Computed values

AgGaSn (space group I4mm, No. 107), +2% biaxial strain in the (001) plane, other dimensions held by MACE-MPA-0 (machine-learned potential) → strain energy per atom 5.746 meV atom⁻¹, average in-plane normal stress (+ tensile, − compressive) 2.034 GPa
LaYGa₂O₆ (space group P4/mmm, No. 123), at 2 GPa by PBE0@PBE → theoretical VBM–CBM gap 5.52 eV
Ga₄PbSi (space group R3m, No. 160) by MACE-MPA-0 (machine-learned potential) → bulk modulus K 40 GPa
TaNbSe₅ (space group Cm, No. 8) by DFT (PBE) (remark: doubtful) → electron effective mass m* 0.88 m_e
chalcopyrite silver indium diselenide by SevenNet-l3i5 (machine-learned potential) → V/N 29.0 Å3/atom [experiment: volume = 27.27 Å³/atom (diffraction)]
B2 BeTi by PET-OMat-S (machine-learned potential) → V/N 12.6 Å3/atom
Sr₂TiSnO₆ (space group I4/m, No. 87), +1.2% biaxial strain in the (001) plane by optB88-vdW → electron effective mass m* 0.51 m_e
hexagonal antiperovskite SbBa₃N by PET-OMat-S (machine-learned potential) → V/N 34.6 Å3/atom
ordered Sc₀.₈In₀.₂N (space group R3̄m, No. 166), +0.8% biaxial strain in the (0001) plane by PW91 → theoretical VBM–CBM gap 0.53 eV
ordered In₀.₅Al₀.₅Sb (space group P3m1, No. 156), +2% uniaxial strain along [11-20], other dimensions held by HSE06 hybrid DFT → theoretical smallest valence-to-conduction band gap at the same k-point 0.777 eV
TiV2NbSi8 (space group Pmm2), -1% biaxial strain in the (001) plane by r2SCAN meta-GGA → V/N 13.6 Å3/atom
HfVO₄ (space group I4̄m2, No. 119), -1% biaxial strain in the (001) plane by DFT (PBE) (remark: doubtful: the differences between the cells may be largely numerical noise or rounding) → DOS within ~0.2 eV of E_F 0.577 states/eV per atom
ordered Hf₀.₂₅Zr₀.₅Ti₀.₂₅O₂ (space group P4̄2m, No. 111), -1.5% biaxial strain in the (001) plane by DFT (PBE) (remark: doubtful) → directional harmonic mean hole mass ⟨1/m_h*⟩⁻¹ 2.622 m_e
SnMoS₄, 2D sheet by optB88-vdW → E_vac − E_F 5.78 eV
ordered Mg₀.₅Cd₀.₅Ge₀.₅Si₀.₅O₃ (space group R3, No. 146) by DFT (PBEsol) → directional harmonic mean hole mass ⟨1/m_h*⟩⁻¹ 1.990 m_e
InAl2As3 (space group C222), +1.6% uniaxial strain along [010], other dimensions held by DFT (PBEsol) → strain energy per atom 1.773 meV atom⁻¹, longitudinal stress in uniaxial tension (+) or compression (−) 1.548 GPa